PBE predicts that the O_N defect (site 1 of 8) in Si₅GeN₈ [Pm, #6] (1-in-16 replacement) has a ΔE_sub of -0.10 eV. PBEsol gives Sc₃AlN₄ [Pm3̄m, #221] a bulk modulus K of 218 GPa. rSCAN predicts that a sheet of WMoTe2S2 has a work function of 5.04 eV. CHGNet 0.3.0 (machine-learned potential) predicts that Hf₄CN₃ [Pm3̄m, #221] has a bulk modulus K of 258 GPa. PBEsol gives the W_Ta (q = 0) defect in TaWMoP₃ [Amm2, #38] (30-atom simulation cell) a density of states within about 0.4 eV of the Fermi energy of 0.408 states/eV per atom. MACE-MPA-0 (machine-learned potential) gives HfZrTiN₃ (010) [Imm2, #44] (4.5 Å thick film) a γ_surf of 1.36 J m⁻². PBEsol predicts that the Nᵢ (q = 0) defect in HfTiN [Cmmm, #65] (24-atom supercell, elemental reference states) (remark: doubtful: it includes the strain energy of another functional's geometry) has an E_f of -3.33 eV. r2SCAN gives a 2D form of BN [P6̄m2, #187] (2 monolayers) a computed VBM–CBM gap of 5.10 eV. As measured, BN (P-6m2) has an optical gap of 5.83 eV (film, 1 layer, UV-vis absorption). PBEsol predicts that the (10-10) surface of Pt2Al3 [P-3m1] (10.9 Å film) has a computed VBM–CBM gap of 0.00 eV. PBEsol predicts that the V_Al (q = 0) defect in AlN [R3̄m, #166] (N-rich chemical potentials, 32 atoms per supercell, biaxial ε_∥ = +0.8% in (111)) has an E_f of 5.10 eV. r2SCAN predicts that HfSc₃N₄ [Pm3̄m, #221] (remark: doubtful) has a density of states within about 0.4 eV of the Fermi energy of 0.141 states/eV per atom. PBEsol gives CdZn₄Te₅ (100) [I4̄m2, #119] (6.6 Å thick film) (remark: doubtful: it includes the strain energy of another functional's geometry) a γ_surf of 0.33 J m⁻². rSCAN predicts that the Cd_In defect (site 2 of 2) in In₂Ga₃AlSb₆ [P3m1, #156] (1-in-6 replacement) has a computed energy gap between occupied and unoccupied states of 0.000 eV. PBEsol predicts that HfPtSi (010) [Pnma, #62] (7.7 Å thick film) has a γ_surf of 2.54 J m⁻². PBEsol gives a sheet of SbVTeSe3 a density of states within about 0.4 eV of the Fermi energy of 0.502 states/eV per atom, a spin polarisation in the vicinity of the Fermi level of 40.13 %, a maximum site-projected spin moment of 1.081 Bohr magnetons and an alloy formation energy referenced to the corresponding SbVSe₄ and SbVTe₄ sheets of -0.585 meV atom⁻¹. MACE-MPA-0 (machine-learned potential) gives the V_Bi (q = 0) defect in zinc-blende GaBi (gallium-rich, 32 atoms/cell) an E_f of 1.52 eV. PBEsol predicts that a 2D form of HfTiV₂O₈ has a computed VBM–CBM gap of 0.00 eV. PBE gives Na2RuO3 [C2/m] an average volume per atom of 11.6 A^3/atom. When Na2RuO3 (C2/c) is measured, the volume is 11.30 Å³/atom (diffraction). r2SCAN gives YRu₂Si₂ (100) [I4/mmm, #139] (6.2 Å thick film) (remark: doubtful: it includes the strain energy of another functional's geometry) a γ_surf of 2.38 J m⁻². revTPSS predicts that the V_Pt (q = 0) defect (site 2 of 3) in Sr₄Pt₃AuAs₄ [Pmm2, #25] (24-atom simulation cell) (remark: doubtful) has a density of states within about 0.4 eV of the Fermi energy of 0.388 states/eV per atom. PBEsol gives a neutral Pd vacancy in MnP-type PdGe [Pnma] (32-atom cell) a mean radial displacement of the defect's first coordination shell (positive outward) of -0.070 Å and a maximum host-atom displacement of 0.175 Å. PBE gives TaW [Imma] a density of states within about 0.2 eV of the Fermi energy of 0.693 states/eV per atom and an average v_F of 5.680 10⁵ m/s. r2SCAN gives InAl₂N₃ [Cmc2₁, #36] an average volume per atom of 12.0 A^3/atom. r2SCAN gives α-cristobalite SiO₂ (001) (8.9 Å thick film) a computed lowest direct band-gap energy E_dir of 4.174 eV. Experimentally, bulk SiO2 (P42/mnm) has an optical gap of 8.75 eV (single crystal, 290 K, optical absorption threshold).